Simulation summary

GdNSn in P4/nmm, pressure: 0.5 GPa by HSEsol → magnetization M 2.19 Bohr magnetons per atom
GeSi₂VZr₂ in Cmmm by HSE06 → V/N 16.6 A^3/atom
ordered WS₁.₅Te₀.₅ in Imm2 by SCAN (remark: doubtful: it includes the strain energy of another functional's geometry) → formation energy -0.61 eV atom⁻¹
alpha-Ga2O3 in R-3c, +3% biaxial strain in the (10-10) plane by r2SCAN → V/N 10.1 A^3/atom [experiment: unstrained Ga2O3 (C2/m): volume = 10.44 Å³/atom (273 K, diffraction)]
AuHfTi₂ in P4/mmm, cell parameters taken from HfZr₂Au by PBEsol → density of states N(E) averaged over approximately EF ± 0.2 eV 1.198 states/eV per atom, average band velocity magnitude at EF 1.938 10⁵ m/s
CaYC4 in Cmmm, +3% uniaxial strain along [001] by N12 → computed band gap Eg 0.00 eV
Ba2SnPbO6 in C2/m, +1% uniaxial strain along [100] by HSE06 → distance from Ba to its farthest first-shell neighbor 3.230 Å, avg. transverse strain εT -0.254 %
BiLiO₆Sc₂ in R3 by r2SCAN+D3(BJ) → V/N 12.0 A^3/atom
ordered Cs₀.₅K₀.₅HI₂ in I422 by PBEsol (remark: doubtful: two programs disagree under PBEsol; without LO-TO splitting) → highest-frequency Γ mode without LO–TO splitting 899 cm^-1
Fe₂MnNi₃ in P2/m by TASK → computed band gap Eg 0.00 eV
iron monosulfide (FeS) in P4/nmm, uniaxial [100] strain of +2% by LDA (remark: without LO-TO splitting) → highest-frequency Γ mode without LO–TO splitting 438 cm^-1
AlAuO₂ in Pna2₁ by HSE06 → formation energy -1.68 eV atom⁻¹